Simulation summary

BiScO3 (space group C2/c) / DFT-r2SCAN / V/N 13.8 Å³ per atom; vs measured: BiScO3 (C2): volume 13.73 Å³/atom (diffraction)
BeAg₂SiS₄ (space group I-4) / r2SCANh / low-frequency dielectric constant 8.1
CsAgSn₃ intermetallic (space group I4mm) / r2SCAN+rVV10 / V/N 30.0 Å³ per atom
Mn₅V₄O₁₂ (manganese vanadium oxide) (space group C2/c) / r2SCAN+U / V/N 11.1 Å³ per atom
rock-salt ZnO (space group Fm-3m) / DFT-HSE06 / calculated bandgap energy 2.74 eV; vs measured: ZnO (wurtzite, P63mc): band gap 3.2 eV
NaIn₂Ga intermetallic (space group Pnma) / r2SCAN+rVV10 / heat of formation -0.17 eV atom⁻¹
Sn₃Se₄ (tin selenide) (space group Pbam) / DFT-HSE06 / calculated minimum direct energy gap 0.29 eV
Tl2Ag2SnTe4 (space group P2/c) / DFT-HSE06 / calculated bandgap energy 0.13 eV